Calculated properties

InAlN2 (Pmn21), -1.5% biaxial strain in the (001) plane
functional: PBE
calculated minimum direct band gap: 0.985 eV
experimental value: Al0.5In0.5N (alloy, wurtzite, P63mc): optical gap 2.56 eV (film, sputtered on sapphire, degenerate n-type 10^20-10^21 cm-3, Burstein-Moss shifted)

Pt2GeSi (P4/mmm)
functional: PBE
cell length a: 3.002 Å
mass per unit volume: 12.86 g cm⁻³
mean nearest-neighbour distance: 2.666 Å
minimum first-shell distance around Pt: 2.564 Å
longest Pt–neighbour distance in the first coordination sphere: 3.002 Å

Zn2CdMg3O6 (Cm), +2% biaxial strain in the (001) plane, other dimensions held
functional: PBE0@PBE
calculated minimum direct band gap: 3.551 eV

Ni7Co2Mn3 (P2/m), +1.6% biaxial strain in the (001) plane, other dimensions held
functional: MEAM (force field)
elastic strain energy: 7.126 meV/atom
half-trace of the in-plane stress tensor (compression negative): 6.054 GPa

AlGa5N5P (P3m1), +4.5% biaxial strain in the (0001) plane
functional: PBE
mean density of states in a window of roughly ±0.4 eV centred on E_F: 0.040 states/eV per atom
elastic strain energy: 46.72 meV/atom
half-trace of the in-plane stress tensor (compression negative): 11.89 GPa

Mo4AlS8 (F-43m)
functional: r2SCAN
remark: doubtful: the smearing may have much effect on the result
largest single-site spin moment (m_max): 0.002 μ_B

ordered Sn0.25Si0.75 (P3m1), at 3 GPa
functional: GFN1-xTB (tight binding)
mean atomic volume: 23.3 Å^3/atom

VN (P-6m2), on the lattice of TaN
functional: r2SCAN
remark: doubtful
mean density of states in a window of roughly ±0.2 eV centred on E_F: 0.147 states/eV per atom

MgGeO3 ilmenite, on the lattice of MgTiO3
functional: PET-OMat-S (machine-learned potential)
compression modulus: 132 GPa
experimental value: unstrained MgGeO3 (ilmenite, R-3): bulk modulus 195 GPa

PdSe2O5 (C2/c)
functional: rev-vdW-DF2
cell length a: 12.12 Å
b lattice parameter: 5.657 Å
c-axis lattice parameter: 7.085 Å
mass per unit volume: 4.940 g cm⁻³
mean nearest-neighbour distance: 1.773 Å
lattice parameter β (conventional cell): 107.6 degrees
experimental value: a = 12.198, b = 5.55, c = 7.2 Å (193 K, X-ray diffraction, on the paper's own axes)

IrNi5MoW (Amm2)
functional: LDA
calculated energy gap: 0.00 eV

ordered Sn2.5Ge0.5C2 (R3m)
functional: PET-OMAD-S (machine-learned potential)
remark: doubtful: it relaxed to a cell whose proportions differ from the given one's by over 8%
compression modulus: 102 GPa

CsPbClBr2 (P4/mmm)
functional: PBE
electron band mass: 0.23 m₀

TaTiHfN3 (P-3m1), P-3m1 order with 33% unlike pairs
functional: LDA
longitudinal wave velocity of the polycrystalline aggregate: 6.795 km s⁻¹
S-wave velocity of the polycrystalline material: 3.832 km s⁻¹
Debye temperature Θ_D from the average sound velocity: 585.6 K

NbBr4 (C2/m)
functional: rev-vdW-DF2
mean atomic volume: 28.9 Å^3/atom
experimental value: volume 28.93 Å³/atom (298 K, diffraction)

TaAlO4 (P-4m2)
functional: PBE
enthalpy of formation: -2.75 eV atom⁻¹

HfBaS3 (P3m1)
functional: r2SCAN
mean atomic volume: 25.3 Å^3/atom

SnGeSb4Te8 (Cm), +2% uniaxial strain along [001]
functional: PBEsol
remark: doubtful: the gap is so narrow that the bands may be crossed or inverted
calculated minimum direct band gap: 0.156 eV

lonsdaleite (C) (P63/mmc)
functional: HSE06@PBE
calculated minimum direct band gap: 6.287 eV
experimental value: C (Fd-3m): smallest direct gap 7.3 eV (ultraviolet reflectance with Kramers-Kronig analysis)

TiO2 (P3221), +0.75% biaxial strain in the (0001) plane
functional: GFN1-xTB (tight binding)
remark: doubtful
directionally averaged hole effective mass (harmonic mean): 2.652 m₀
experimental value: unstrained TiO2 (anatase, I41/amd): hole mass 0.8 m_e

MoVN2 (P-6m2)
functional: PBE
mean density of states in a window of roughly ±0.2 eV centred on E_F: 0.393 states/eV per atom
mean Fermi speed: 3.744 10⁵ m/s

Co2CaO4 (Pnma), -0.5% uniaxial strain along [100]
functional: r2SCAN
mean atomic volume: 9.3 Å^3/atom

AlYO3 (R32)
functional: HSE06@PBE
calculated energy gap: 6.04 eV

LiBO2 (I-42d)
functional: PBE+D3(BJ)
mean atomic volume: 7.2 Å^3/atom
experimental value: LiBO2 (P21/c): volume 9.26 Å³/atom (diffraction)

Co6TiGe3Si3 (P3m1)
functional: PBEsol
magnetization M: 0.00 μB/atom

Cd2AsI (R3m)
functional: HSE06
calculated energy gap: 0.52 eV

ordered Ta0.5Nb0.5S4 (P422), +3.6% shear strain between [100] and [001]
functional: r2SCAN
mean density of states in a window of roughly ±0.2 eV centred on E_F: 0.236 states/eV per atom
elastic strain energy: 3.347 meV/atom
shear stress: 1.586 GPa

Cd6SSe5 (Cm)
functional: PBE0
calculated minimum direct band gap: 2.187 eV

C14 Mn2Zr (P63/mmc), +0.75% uniaxial strain along [11-20]
functional: PET-OMat-S (machine-learned potential)
mean atomic volume: 14.4 Å^3/atom

orthorhombic Ca2Si
functional: PBEsol
longest Ca–neighbour distance in the first coordination sphere: 3.208 Å

Ni2PdHfGe2 (P4mm)
functional: SevenNet-l3i5 (machine-learned potential)
remark: without LO-TO splitting
highest-frequency Γ mode without LO–TO splitting: 272 cm^-1

GeSi4C5 (P3m1), -0.5% biaxial strain in the (0001) plane
functional: PBEsol
calculated energy gap: 1.25 eV